Calculated properties

When Ga2SrO4 (Cc) is calculated with MACE-MPA-0 (machine-learned potential), the mean atomic volume is 15.1 A^3/atom. Experiment gives Ga2SrO4 (P21/c) a volume of 14.42 Å³/atom (diffraction).
We ran BLYP on SiO2 (P6322) (at a pressure of 6 GPa) and found that its mean atomic volume is 14.6 A^3/atom. As measured, SiO2 (P3221) at ambient pressure has a volume of 13.03 Å³/atom (diffraction).
When 39R-SiC (R3m) (+2.25% uniaxial strain along [0001]) is calculated with Tersoff (force field), the mean atomic volume is 10.5 A^3/atom. Measurements on unstrained SiC (P3m1) find a volume of 10.35 Å³/atom (diffraction).
We ran Stillinger-Weber (force field) on ZnCd2S2Se (Imm2) (uniaxial strain ε = +2% along [100]) and found that its mean atomic volume is 24.4 A^3/atom.
We ran DFT (PBE) on PdCo2Si6 (P-3m1) and found that its mean atomic volume is 13.9 A^3/atom.
We ran SevenNet-0 (machine-learned potential) on Mn6SiSnC2 (P4/mmm) and found that its mean atomic volume is 11.0 A^3/atom.
We ran DFT (PBEsol) on B2SbAs (R3m) and found that its mean atomic volume is 15.8 A^3/atom.
We ran r²SCAN+rVV10 on cinnabar-type HgO (P3121) and found that its mean atomic volume is 16.1 A^3/atom. In the lab, HgO (Imm2) shows a volume of 16.13 Å³/atom (diffraction).